1. indium gallium aluminum antimonide (In$_3$Ga$_3$Al$_2$Sb$_8$) (No. 8): DFT (LDA) ρ$_{calc}$ 5.435 g/cm³, average nearest-neighbor distance ⟨d$_{NN}$⟩ 2.667 Å, cell length a 15.26 Å, lattice constant b 8.806 Å, c-axis length 8.804 Å, angle β between the conventional lattice vectors a and c 125.2 deg
2. scandium zinc indium oxide (ScZnInO$_4$) (No. 160), neutral In-site vacancy, 28-atom supercell: DFT (r2SCAN) total spin moment m$_s$ of the cell 3.001 Bohr magnetons, maximum atom-resolved spin moment 0.535 Bohr magnetons
3. CaSO$_3$ (No. 62): HSE06@PBE theoretical electronic band gap 6.03 eV
4. R8 Ge, (11-20) surface, slab thickness 6.2 Å, H-passivated: DFT (PBEsol) E$_{vac}$ − E$_{VBM}$ 4.72 eV
5. rubidium silver hafnium telluride (RbAgHfTe$_3$) (No. 11), (010) surface, d$_{slab}$ = 6.3 Å: DFT (LDA) work function φ 4.37 eV
6. KTiPBr (R3m): DFT (PBEsol) net spin moment 0.25 Bohr magnetons per atom
7. θ-Al2O3 (C2/m), (100) surface, 11.6 Å film: DFT (PBEsol) electron affinity χ 2.86 eV [lab value: Al2O3 (amorphous): electron affinity 3 eV]
8. BiSbSeTe$_2$, neutral Bi-on-Se antisite in a sheet, pure-element reservoirs, 20-atom supercell: DFT (r2SCAN) (remark: doubtful: it includes the strain energy of another functional's geometry) formation enthalpy 1.96 eV
9. Li$_3$ZnSn intermetallic (No. 160), (11-20) surface, d$_{slab}$ = 9.1 Å: DFT (PBEsol) DOS within ~0.2 eV of E$_F$ 0.247 states/eV per atom
10. NbMn intermetallic (No. 65), (010) surface, d$_{slab}$ = 6.7 Å: DFT (LDA) (remark: doubtful: it includes the strain energy of another functional's geometry) surface energy σ 2.58 J/m2
11. lithium oxide (LiO) (No. 189), neutral Li-site vacancy (site 1 of 2), Li-rich environment, 36 atoms per supercell: PET-OMat-S+D3(BJ) (machine-learned potential) formation enthalpy 3.67 eV
12. Al$_2$Ga$_4$P$_3$SbAs$_2$ (No. 8): MACE-MPA-0 (machine-learned potential) aggregate compressional wave velocity V$_P$ 5.417 km s⁻¹, polycrystalline shear wave velocity 2.938 km s⁻¹, Debye temperature Θ$_D$ from the average sound velocity 342.4 K
13. barium zirconium tin oxide (Ba$_3$ZrSnO$_7$) (No. 107), neutral O-site vacancy (next to 1 Sn and 1 Zr), pure-element reservoirs, 24-atom supercell: DFT (r2SCAN) (remark: doubtful: it includes the strain energy of another functional's geometry) formation enthalpy 5.08 eV
14. potassium lithium gold sulfide (KLiAu$_2$S$_2$) (No. 38): DFT (PBE) (remark: doubtful: the cell's symmetry or starting geometry may have kept it from a lower structure) cell length a 6.453 Å, lattice constant b 5.868 Å, c-axis length 8.436 Å, ρ$_{calc}$ 5.241 g/cm³, average nearest-neighbor distance ⟨d$_{NN}$⟩ 2.513 Å, shortest interatomic distance d$_{min}$ 2.326 Å
15. YCI (No. 12), freestanding sheet, 1 ML: PBE+D3(BJ) average nearest-neighbor distance ⟨d$_{NN}$⟩ 2.246 Å, geometric thickness (center to center of the outermost atoms) 6.957 Å, cell length a 3.857 Å, lattice constant b 7.199 Å
16. scandium indium aluminum nitride (Sc$_2$InAl$_2$N$_5$) (No. 166): PET-OMat-S (machine-learned potential) ΔE$_f$ -1.12 eV per atom
17. 2H-MnBaO$_3$ (No. 194): DFT (PBE) (remark: not the ground state) ΔE$_f$ -2.27 eV per atom
18. beta-TaNO, (010) surface, d$_{slab}$ = 10.1 Å: DFT (PBE) electron affinity χ 2.60 eV
19. MgZr$_2$TiBi$_2$ intermetallic (No. 71): DFT (PBE) DOS within ~0.2 eV of E$_F$ 0.658 states/eV per atom
20. Hf$_2$SeTe$_3$ (No. 156), Sb substitutional on Te (site 3 of 3), 1/12 substitution: rVV10 ΔE$_{sub}$ 1.33 eV
21. cadmium zinc selenide (CdZnSe$_2$) (No. 160), (11-20) surface, d$_{slab}$ = 4.1 Å: PET-OMAD-S+D3(BJ) (machine-learned potential) surface energy σ 0.50 J/m2
22. zirconium silicide (ZrSi$_2$) (No. 63), (001) surface, d$_{slab}$ = 7.4 Å: DFT (PBE) work function φ 4.29 eV [lab value: ZrSi2 (Cmcm): work function 3.8 eV (298 K)]
23. hafnium titanium nitride (Hf$_2$Ti$_3$N$_5$) (No. 71), (001) surface, d$_{slab}$ = 22.9 Å: DFT (PBE) (remark: doubtful: it includes the strain energy of another functional's geometry) surface energy σ 2.88 J/m2
24. shandite Rh3Sn2S2 (R-3m), Fe substituting for Rh, 16.7% Fe: r²SCAN+rVV10 (remark: doubtful) DOS within ~0.4 eV of E$_F$ 0.369 states/eV per atom
25. InBAs$_2$ (No. 156), neutral As-site vacancy (3-fold site), pure-element reservoirs, 36-atom supercell: DFT (PBEsol) formation enthalpy -0.70 eV
26. rhombohedral AlLaO3 (R-3c), neutral La vacancy, 40-atom cell: DFT (PBE) (remark: doubtful: the moment doesn't fit the electron count, so bands are partly filled on this k-mesh) total spin moment m$_s$ of the cell 1.358 Bohr magnetons, maximum atom-resolved spin moment 0.060 Bohr magnetons
27. CoAl intermetallic, (001)-oriented film, thickness: approx. 12 Å, indexing: ordered cell, substitution: Ag for outermost Al: DFT (PBEsol) average nearest-neighbor distance ⟨d$_{NN}$⟩ 2.444 Å, geometric thickness (center to center of the outermost atoms) 10.81 Å, minimum distance d$_{min}$ from a substitution site to any atom in the rest of the slab 2.595 Å
28. ZrHfSi$_2$O$_8$ (No. 119), Ga substitutional on Si (site 1 of 2), 1/6 substitution: SCAN (remark: doubtful: it includes the strain energy of another functional's geometry) ΔE$_{sub}$ 6.51 eV
29. Li4PH (I41/a): DFT (PBEsol) bulk modulus B 31 GPa
30. Pd$_3$Li$_3$Al$_2$ intermetallic (No. 25), neutral Li-on-Al antisite (site 2 of 2), 32-atom supercell: DFT (PBE) mean outward NN displacement Δr around the defect 0.027 Å, largest displacement magnitude among host-lattice atoms 0.268 Å
31. Fe (Fm-3m), (001) surface, 13.6 Å film: DFT (LDA) (remark: doubtful) work function φ 5.28 eV [lab value: Fe (Im-3m): work function 4.67 eV ((001) face)]
32. GaAl5As6 (C2/m): DFT (PBE) cell length a 13.76 Å, lattice constant b 3.782 Å, c-axis length 8.937 Å